C6H4Cl4GaNSTe (P-1): theory against experiment

Volume
- lab: 17.83 Å³/atom (290 K, diffraction)
- calculated, r2SCAN+rVV10: 16.96 Å³/atom